Computed values

GGA-PBEsol predicts that OSnYb$_3$ (Pm$\bar{3}$m) has a density ρ of 10.74 g/cc. GGA-PBEsol gives bcc Na a density ρ of 1.050 g/cc, a mean NN distance of 3.615 angstrom, a cell parameter a of 4.174 angstrom and a mean distance between the sodium site and the 8 closest atoms of 3.615 angstrom. Experimentally, it has a density of 0.97 g/cm³ (β, bcc, 293 K) and a = 4.291 Å (cI2). GGA-PBEsol predicts that GdGa2AlO6 (R3) (on the lattice of InGa2AlO6) (remark: doubtful) has a hole eff. mass (directional harmonic avg.) of 2.095 m0. GFN1-xTB (tight binding) gives Bi$_2$Te$_3$ (R$\bar{3}$m) ((0001) in-plane biaxial strain of -1.5%) a volume per atom of 30.0 Å³/atom. Experimentally, unstrained Bi2Te3 (R-3m) has a volume of 33.87 Å³/atom (diffraction).